First-principles data

KTaO3 (space group R-3) was studied in PBEsol, where its calculated smallest direct gap equals 4.619 eV. In experiments on KTaO3 (Pm-3m), the smallest direct gap is 4.15 eV (295 K, spectroscopic ellipsometry).
SnSrH6 (space group Fm-3m) was studied in PBEsol, where its elastic constant C44 equals 4.01 GPa and its Voigt-Reuss-Hill Poisson ratio ν_VRH equals 0.318.
Within MS1, CdSc3O (space group Pm-3m) is found to have an E_form of -1.5 eV/atom.
Within PBEsol, ordered Ga0.25Al0.75P0.25As0.75 (space group Amm2) is found to have a minimum optical phonon frequency ω_min at the Γ point (imaginary modes negative) of 68.90 cm^-1, a lattice thermal conductivity (κxx + κyy + κzz)/3 at room temperature of 36.25 W/(m K) and a κl,avg (300 K, no isotope scattering) of 36.73 W/(m K).
Within r²SCAN, GaLa2Te (space group P4/mmm) is found to have a ρλ figure of merit for basal-plane transport of 23.55 10⁻¹⁶ Ω m² and a product of resistivity and electron mean free path along the c direction of 18.04 10⁻¹⁶ Ω m².
Zr5Zn (space group P-62m) was studied in HSE06, where its cell volume per atom equals 22 Å³ per atom.
Bi2Ba5OS (space group P4/mmm) was studied in HSE06, where its cell volume per atom equals 37 Å³ per atom.
AlInTe3 (space group R32) was studied in HSE06 (remark: doubtful: it includes the strain energy of another functional's geometry), where its E_form equals -0.4 eV/atom.
Within LAK, PbGaTi4 (space group P-6m2) is found to have an average DOS within approximately ±0.2 eV of the Fermi level of 0.846 states/eV per atom.
Within LDA (VWN), Y2Se3 (diyttrium triselenide) (space group R-3c) is found to have a direction-averaged hole mass mh (harmonic mean) of 0.432 m_0.
NbBa2O4 (space group I4/mmm) was studied in optB86b-vdW, where its average DOS within approximately ±0.2 eV of the Fermi level equals 0.430 states/eV per atom.
Within PBEsol, CuAg5 (space group P4/mmm) is found to have a bulk modulus B0 of 125 GPa.